First-principles data

Q: What does hybrid DFT (HSE06) give for SrGeN2O8 in C2/m?
A: The calculated minimum direct energy gap is 5.058 eV.

Q: What does HSE12s give for wolframite-type VInO4 (+1.5% biaxial strain in the (100) plane)?
A: The calculated minimum direct energy gap is 3.221 eV.

Task: estimate the QSGW result for HfZnN2 in P3m1 (at 5 GPa).
Answer: calculated minimum direct energy gap 4.051 eV

Q: What does DFT (PBEsol) give for Hg2Mg4Se2TeS3 in C2?
A: The calculated minimum direct energy gap is 1.183 eV.

Task: estimate the hybrid DFT (HSE06) result for YAg2KCl6 in R-3.
Answer: calculated minimum direct energy gap 4.793 eV

In experiments on BaZr0.5Sn0.5O3 (alloy, Pm-3m), the band gap is 4.2 eV (UV-vis diffuse reflectance at room temperature).
Q: What does DFT (LDA) give for SnZrBa2O6 in P4/mmm?
A: The calculated minimum direct energy gap is 2.424 eV.

Task: estimate the hybrid DFT (HSE06) result for Hg2Be2STe3 in Pmm2 (-2% biaxial strain in the (001) plane).
Answer: calculated minimum direct energy gap 0.875 eV, energy difference ΔE with respect to the unstrained lattice 4.932 meV/atom and mean in-plane stress (negative in compression) -1.557 GPa

Q: What does HSE12s give for BiZn2Sr2SbF2 in P4mm (on the lattice of Ba2Zn2BiSbF2)?
A: The calculated minimum direct energy gap is 0.298 eV.

Q: What does HSEsol give for ordered Mg0.25Cd0.75S in P3m1 (-1.5% uniaxial strain along [0001])?
A: The calculated minimum direct energy gap is 2.515 eV, the energy difference ΔE with respect to the unstrained lattice is 1.111 meV/atom and the longitudinal stress in uniaxial tension (+) or compression (−) is -0.970 GPa.

Task: estimate the DFT (LDA) result for Li2SiS3 in Cmc2_1 (at 2 GPa).
Answer: calculated minimum direct energy gap 3.096 eV

Measurements on InPS4 (I-4) find a band gap of 3.44 eV.
Q: What does HSE06+D3 give for InPS4 in I222 (remark: doubtful: it relaxed to a cell whose proportions differ from the given one's by over 8%)?
A: The calculated minimum direct energy gap is 3.607 eV.

Q: What does hybrid DFT (HSE06) give for In2SbGaAlAs5 in Cm (+1.5% uniaxial strain along [001])?
A: The calculated minimum direct energy gap is 1.064 eV.

Task: estimate the TASK result for KNa2BiBr6 in R3 (+1.6% biaxial strain in the (0001) plane, other dimensions held).
Answer: calculated minimum direct energy gap 4.913 eV

Measurements on SnCdO3 (Pnma) find an optical gap of 3.0 eV (at an unstated temperature).
Q: What does DFT (PBEsol) give for orthorhombic perovskite SnCdO3?
A: The calculated minimum direct energy gap is 0.883 eV.

Q: What does HSE12s give for Sn2PbSiO8 in C2/m?
A: The calculated minimum direct energy gap is 2.312 eV.

Task: estimate the DD-r2SCANH result for AuLiCs2F6 in I4/mmm (+4.5% shear strain between [110] and [001]).
Answer: calculated minimum direct energy gap 6.331 eV

In experiments on unstrained ZnMoO4 (wolframite, P2/c), the band gap is 3.22 eV.
Q: What does LDA+U give for ZnMoO4 in P2/c (+3% uniaxial strain along [001], other dimensions held)?
A: The calculated minimum direct energy gap is 2.735 eV.

Task: estimate the hybrid DFT (HSE06) result for MgB2GeN4 in I-42m (+2.4% uniaxial strain along [100], other dimensions held).
Answer: calculated minimum direct energy gap 4.352 eV

Q: What does hybrid DFT (HSE06) give for MgSnBr6 in R-3?
A: The calculated minimum direct energy gap is 2.286 eV.

Q: What does MN15 give for AlBN2 in Cm (+1% biaxial strain in the (100) plane)?
A: The calculated minimum direct energy gap is 6.232 eV.

Experiment gives Mg0.25Zn0.75O (alloy, wurtzite, P63mc) a band gap of 3.8 eV (film, 300 K, optical absorption).
Q: What does hybrid DFT (HSE06) give for ordered Mg0.25Zn0.75O in P-43m (-3% uniaxial strain along [001])?
A: The calculated minimum direct energy gap is 2.988 eV.

Q: What does DSH give for AlZn2NaS4 in I-42m?
A: The calculated minimum direct energy gap is 4.470 eV.

Task: estimate the HSE06+D3(BJ) result for VOCl2Br in C2/m (on the lattice of TaOCl2Br).
Answer: calculated minimum direct energy gap 2.068 eV

In the lab, LaSF (P4/nmm) shows a band gap of 2.8 eV (optical absorption edge).
Task: estimate the hybrid DFT (HSE06) result for LaSF in P6_3/mmc.
Answer: calculated minimum direct energy gap 2.927 eV